DFT results

| compound | symmetry | case | theory | result | expt. |
|---|---|---|---|---|---|
| Ag2BaS2 | P-3m1 | - | HSE06 | calculated minimum direct band gap 1.96 eV | - |
| Ac6IrI10 | P-1 | - | HSE06 | calculated minimum direct band gap 0.45 eV | - |
| TlAgCdSe2 | P2/m, #10 | - | r2SCAN with spin-orbit coupling | valence-band-edge spin splitting calculated with r²SCAN 0.000 meV; Rashba parameter at the VBM (r2SCAN) 0.00 eV Å; r2SCAN spin splitting at the conduction band minimum 0.000 meV; r²SCAN conduction-band-edge Rashba constant 0.00 eV Å; valley splitting energy at the top of the valence band with the r2SCAN meta-GGA 0.000 meV | - |
| Tl4NiOF4 | P4/nmm | - | r2SCAN+U | maximum atomic magnetic moment μ_max 1.63 μ_B; volume magnetization μ_0M 0.00 T; ferromagnetic stabilization energy relative to the lowest competing magnetic order -26 meV per magnetic atom | - |
| NbSeBr | P-1, #2 | - | r2SCAN | net magnetization 0.00 μB per atom | - |
| Fe2O3 | Imm2 | - | r2SCAN+U | crystal density 4.81 g/cm3; decomposition energy ΔE_d (compound minus competing phases) 71 meV atom⁻¹ | Fe2O3 (hematite, R-3c): density = 5.12 g/cm³ |
| WMoI2Br4 | C2, #5 | - | r2SCAN+U | average volume per atom 35.7 Å3/atom | - |
| Fe3Cl8 | P-3m1, #164 | - | r2SCAN+rVV10 | crystal density 3.12 g/cm3; decomposition energy ΔE_d (compound minus competing phases) 4 meV atom⁻¹; crystal binding energy relative to isolated atoms 3.45 eV per atom; electronic DOS g(E_F) 0.38 per eV per atom | - |
| monogermane | C222_1, #20 | - | r2SCAN+D4 | average volume per atom 12.3 Å3/atom | - |
| LuBiO4 | R-3m | - | PBE | E_form -1.87 eV per atom | - |
| spinel mercury thiochromite | - | - | HSE06 | redshift of the HSE06 gap E_g upon FM alignment of the moments 0.80 eV; HSE06 band gap E_g for ferromagnetic ordering 1.01 eV | - |
| FeIr3 | I4/mmm | - | r2SCAN with spin-orbit coupling in second variation | r2SCAN orbital moment on the atom with the largest magnetic moment 0.090 μ_B | - |
| Be2BO2N | P3m1 | - | PBE | incompressibility 257 GPa | - |
| NiAs-type aluminum monophosphide | - | - | r2SCAN | E_form -0.44 eV per atom | AlP (F-43m): formation enthalpy = -160 kJ/mol (298 K, thermochemical tables) |
| Tm2TaOs3 | P6_3/mmc, #194 | no spin | PBE | shear modulus of elasticity 18 GPa; elastic modulus 52 GPa | - |
| KGa(CN2)2 | C2/m, #12 | - | HSE06 | calculated minimum direct band gap 3.97 eV | - |